DFT results

- Fe2CoGe (F-43m): r²SCAN theoretical density 8.76 g/cm³, decomposition energy ΔE_d (compound minus competing phases) 47 meV per atom, cohesive energy (E_coh) 4.58 eV atom⁻¹, N(E_F) 0.67 per eV per atom
- BaAgCuGeSe4 (I-4): r²SCAN+rVV10 shear modulus G 13.3 GPa, Young's modulus (Y) 36.5 GPa
- Hf2Mn3Al (R-3m), (11-23) facet: r²SCAN surface energy 2.06 J m-2
- germanium disulfide (GeS2) (Ibam): r²SCAN mean atomic volume 28.3 Å³ per atom; vs expt.: GeS2 (I-42d): volume 22.88 Å³/atom (diffraction)
- MoMnAl2Ge2 (C2): r²SCAN theoretical density 6.65 g/cm³, decomposition energy ΔE_d (compound minus competing phases) 72 meV per atom, cohesive energy (E_coh) 4.14 eV atom⁻¹, N(E_F) 0.17 per eV per atom
- NaCoTaO4 (Pc): r²SCAN+U theoretical density 6.50 g/cm³, decomposition energy ΔE_d (compound minus competing phases) 37 meV per atom
- BiInO4 (P21/c): r²SCAN theoretical density 8.01 g/cm³, decomposition energy ΔE_d (compound minus competing phases) 23 meV per atom, cohesive energy (E_coh) 3.98 eV atom⁻¹
- SrLa2MnAl2O9 (P4/nmm): HSE06 mean atomic volume 10.8 Å³ per atom
- Ni7Fe2Si3O16 (R3m): r²SCAN shear modulus G 93 GPa, Young's modulus (Y) 244 GPa
- SrIn2 (P6_3/mmc): r²SCAN heat of formation -0.62 eV atom⁻¹
- CoAl2Si (Pnma): r²SCAN mean atomic volume 13.5 Å³ per atom
- Al3C2 (P-3): r²SCAN heat of formation -0.18 eV atom⁻¹